formula & space group & system & method & remark & result & experiment \\
\hline
ordered Ge$_{0.5}$Si$_{0.5}$O$_2$ & C222$_1$ & (110) facet, d$_{slab}$ = 5.1 Å & LDA & - & VBM depth below vacuum 8.78 eV & - \\
CrN & I4/mmm & neutral v$_{\mathrm{N}}$, 32-atom supercell, Cr-rich conditions & PET-OMat-S (machine-learned potential) & - & formation energy 0.02 eV & - \\
ZrTi4N5 & I4/mmm & - & PET-MAD-S 1.6 (machine-learned potential) & - & bulk modulus 242 GPa & - \\
CaZn$_2$As$_2$ & P$\bar{3}$m1 & - & PBE & - & unit cell dimension a 4.188 angstrom; unit-cell parameter c 7.032 angstrom; calculated density 4.986 g/cm^3; average distance from each atom to its closest neighbor 2.637 angstrom; minimum distance between any two atoms 2.541 angstrom & a = 4.162, c = 7.01 Å (diffraction), density = 5.06 g/cm³ (CaAl2Si2 type, X-ray density, X-ray diffraction) \\
Sr$_2$TiNbO$_6$ & I4/m & La$_{\mathrm{Sr}}$, site fraction 1/6 & vdW-DF2 & - & DOS near E$_F$ (about ±0.4 eV) 0.260 states/eV per atom & - \\
InAlP2 & R3m & Te substituting for P (site 5 of 8), 12.5% Te & PBE+D3 & - & theoretical width of the largest electronic gap close to E$_F$ 0.643 eV; theoretical electronic gap between occupied and empty levels 0.000 eV & In0.5Al0.5P (zincblende random alloy, F-43m): smallest direct gap = 2.6 eV (film, low-temperature optical absorption) \\
Ge$_2$Si & Pm & neutral O$_{\mathrm{i}}$, 24-atom supercell, Si-rich conditions & MS2 & doubtful: it includes the strain energy of another functional's geometry & formation energy -3.22 eV & - \\
YFe$_2$B$_2$ & I4/mmm & (100) facet, d$_{slab}$ = 7.2 Å & PBE & - & average distance from each atom to its closest neighbor 2.080 angstrom; film thickness measured between the outermost atomic centers 5.160 angstrom; minimum distance between any two atoms 1.769 angstrom & - \\
RbAgHfTe$_3$ & P2$_1$/m & (010) facet, d$_{slab}$ = 4.2 Å & HSEsol & - & theoretical E$_g$^dir 2.234 eV & - \\
Cd$_3$SSe$_2$ & Immm & - & HSE06 & - & theoretical E$_g$^dir 0.447 eV & - \\
MoRu & P$\bar{6}$m2 & (11$\bar{2}$0) facet, d$_{slab}$ = 4.1 Å & PBEsol & - & work function Φ 4.15 eV & - \\
AuInSn & R$\bar{3}$m & - & PET-OMAD-S (machine-learned potential) & - & volume 24.0 Å³ per atom & - \\
Na$_2$PdC$_2$ & P$\bar{3}$m1 & - & r2SCAN & - & theoretical width of the largest electronic gap close to E$_F$ 0.978 eV; theoretical electronic gap between occupied and empty levels 0.978 eV & smallest direct gap = 2.09 eV (powder, diffuse reflectance) \\
ZrMoN$_2$ & P$\bar{6}$m2 & (11$\bar{2}$0) facet, d$_{slab}$ = 7.3 Å & PBEsol & - & DOS near E$_F$ (about ±0.2 eV) 0.609 states/eV per atom & - \\
HfSi$_3$O$_8$ & Immm & - & SevenNet-l3i5 (machine-learned potential) & - & volume 9.2 Å³ per atom & - \\
SiO2 & - & (110) film, about 12 Å thick & PBE & - & conduction band minimum below the vacuum level 4.33 eV & - \\
Sn$_3$Se$_2$S$_4$ & P$\bar{1}$ & 2D sheet, 2-layer-thick film & MACE-MPA-0+D3(BJ) (machine-learned potential) & - & cleavage energy E$_{cl}$ 0.36 J/m^2 & - \\
TiSn$_2$S$_6$ & - & 2D sheet & SCAN & - & conduction band minimum below the vacuum level 5.90 eV & - \\
rhombohedral Al$_4$C$_3$ & - & N$_{\mathrm{C}}$ (5-fold site), site fraction 1/12 & PBE0 & - & theoretical electronic gap between occupied and empty levels 0.000 eV & - \\
La$_2$Ni$_2$Ga$_3$Al & Cmmm & (100) facet, d$_{slab}$ = 10.6 Å & MACE-MPA-0 (machine-learned potential) & - & surface energy γ 1.12 J/m^2 & - \\
delafossite PdCoO$_2$ & R$\bar{3}$m & (11$\bar{2}$0) facet, d$_{slab}$ = 7.0 Å & LDA & doubtful: it includes the strain energy of another functional's geometry & surface energy γ 1.96 J/m^2 & - \\
3R-MoSSe & - & - & HSE06 & - & theoretical E$_g$^dir 2.119 eV & - \\
ordered Sc$_{0.5}$Al$_{0.5}$N & P3m1 & (11$\bar{2}$0) facet, d$_{slab}$ = 10.0 Å & PBE & - & average distance from each atom to its closest neighbor 1.915 angstrom; film thickness measured between the outermost atomic centers 8.625 angstrom; minimum distance between any two atoms 1.818 angstrom & - \\
NiAgIn4 & I422 & (100) surface, 6.8 Å film & PBEsol & - & theoretical band gap 0.00 eV & - \\
TiMoSi$_4$ & F222 & (110) facet, d$_{slab}$ = 6.1 Å & PET-OMat-S (machine-learned potential) & - & surface energy γ 2.34 J/m^2 & - \\
ordered Si$_{0.5}$Ge$_{0.5}$ & Cm & neutral Si$_{\mathrm{Ge}}$ (site 1 of 6), 36-atom supercell, Si-rich conditions & optB86b-vdW & doubtful: it includes the strain energy of another functional's geometry & formation energy 0.27 eV & - \\
CsCdBr$_3$ & P6$_3$/mmc & - & r2SCAN & - & volume 35.2 Å³ per atom & CsCdBr3 (P63mc): volume = 34.87 Å³/atom (293 K, diffraction) \\
Sc2InGaO6 & R3 & Si substituting for Ga, 1 in 4 & r2SCAN & - & unit cell dimension a 5.298 angstrom; unit-cell parameter c 14.20 angstrom; average distance from the dopant site to its 6 nearest neighbors 1.841 angstrom; atomic volume change ΔΩ/Ω$_0$ -0.163 % & - \\
rock-salt CaSe & Fm$\bar{3}$m & (001) facet, d$_{slab}$ = 11.9 Å & RPBE & doubtful: it includes the strain energy of another functional's geometry & surface energy γ 0.32 J/m^2 & - \\
KSb$_2$ & C2/m & (010) facet, d$_{slab}$ = 6.3 Å & PBE+D3(BJ) & doubtful: it includes the strain energy of another functional's geometry & surface energy γ 0.42 J/m^2 & - \\
Si$_2$CGe & R3m & neutral Si$_{\mathrm{Ge}}$ (site 1 of 2), 32-atom supercell, elemental reference states & PBEsol & doubtful: it includes the strain energy of another functional's geometry & formation energy -0.42 eV & - \\
Co$_3$Si & P6$_3$/mmc & - & AM05 & - & DOS near E$_F$ (about ±0.4 eV) 1.353 states/eV per atom & - \\